## MgBi2TiO6 [R3]
PET-OMat-S (machine-learned potential) results
volume: 13 Å³ per atom

## MoWO<sub>6</sub> [Cmm2], ε_[001] = -1.5%, uniaxial
r2SCAN results
volume: 14 Å³ per atom

## willemite-II Si<sub>3</sub>N<sub>4</sub>, biaxial ε<sub>∥</sub> = -0.5%, (111) plane
SevenNet-l3i5+D3(BJ) (machine-learned potential) results
volume: 9 Å³ per atom
measured: unstrained Si3N4 (P63/m): volume 10.42 Å³/atom (diffraction)

## Sr2ZrHfO6 [I4/m]
PET-OMat-S (machine-learned potential) results
volume: 14 Å³ per atom